First-principles data

When RuCo2Ni2Si10 (R-3m, rhombohedral) (-1% (0001) biaxial strain) is calculated with PBE, the DOS near E_F (about ±0.4 eV) is 0.262 states/eV per atom, the elastic strain energy is 2.870 meV/atom and the average in-plane normal stress (+ tensile, − compressive) is -3.512 GPa.
We ran PBEsol on HfZr2TaSi4 (Pmm2, orthorhombic) and found that its mean atomic volume is 17.0 A^3/atom.
When Zr6CN3 (R3) (+0.75% uniaxial strain along [0001]) is calculated with r2SCAN, the cell length a is 5.665 Å, the lattice parameter c is 15.95 Å, the volumetric mass density is 6.759 g/cm^3, the average distance from each atom to its closest neighbor is 2.279 Å, the shortest center-to-vertex distance in the C coordination polyhedron is 2.292 Å and the longest C–neighbour distance in the first coordination sphere is 2.330 Å.
When ordered In0.5Ga0.5P0.75As0.25 (Pm, monoclinic) is calculated with PBEsol, the volumetric mass density is 4.769 g/cm^3, the average distance from each atom to its closest neighbor is 2.429 Å, the cell length a is 6.988 Å, the unit cell dimension b is 4.033 Å, the lattice parameter c is 7.030 Å and the β angle of the conventional unit cell is 109.3 deg.
We ran LDA on BiSbSe3 (R3m, rhombohedral) and found that its E_f is -0.34 eV atom⁻¹.
We ran LDA on CrMoN2 (Cc) (remark: doubtful) and found that its DOS near E_F (about ±0.4 eV) is 0.510 states/eV per atom.
When an isolated sheet of TaSnSe4 (biaxially strained in plane by +2.4%) is calculated with PBEsol, the workfunction is 5.35 eV.
When Fe7NiB4 (Amm2, orthorhombic) (at p = 2.5 GPa) is calculated with PBEsol, the theoretical bandgap energy is 0.00 eV.
We ran GFN1-xTB (tight binding) on ordered In0.5Ga0.5N (P-4m2, tetragonal) (+1.5% [001] uniaxial strain) and found that its mean atomic volume is 14.9 A^3/atom.
When YScNb2O8 (P1, triclinic) (-1% [010] uniaxial strain) is calculated with PBE, the cell length a is 5.162 Å, the unit cell dimension b is 5.099 Å, the lattice parameter c is 5.384 Å, the volumetric mass density is 5.301 g/cm^3, the average distance from each atom to its closest neighbor is 2.014 Å and the shortest center-to-vertex distance in the Y coordination polyhedron is 2.194 Å.
When MoSSe (P-3m1, trigonal) (at p = 2 GPa) is calculated with LDA, the theoretical bandgap energy is 0.00 eV. In the lab, MoSSe (Janus 1H monolayer, P3m1) shows an optical gap of 1.75 eV (monolayer, 77 K, photoluminescence).
When IrO2 (P4_2/mnm, tetragonal) is calculated with MACE-MPA-0 (machine-learned potential), the elastic stiffness coefficient c44 is 99.92 GPa and the Poisson's ratio from the Hill-averaged bulk and shear moduli is 0.356.
When Cd6SeS2Te3 (P31m, trigonal) is calculated with PBEsol, the mean atomic volume is 29.8 A^3/atom.
We ran LDA on CdSnSbBi (Pmm2) (-1% biaxial strain in the (100) plane) (remark: doubtful: it relaxed to a cell whose proportions differ from the given one's by over 8%) and found that its mean atomic volume is 27.0 A^3/atom.
When a sheet of CdSn3O4 (+2% uniaxial strain in its plane, at right angles to a shortest lattice vector) is calculated with HSE06@PBE, the theoretical E_g (direct) is 2.678 eV.
We ran PBEsol on Ti2S3O (Amm2, orthorhombic) (+1.6% [010] uniaxial strain) and found that its longest O–neighbour distance in the first coordination sphere is 2.037 Å and its strain averaged over the two transverse directions is -0.221 %.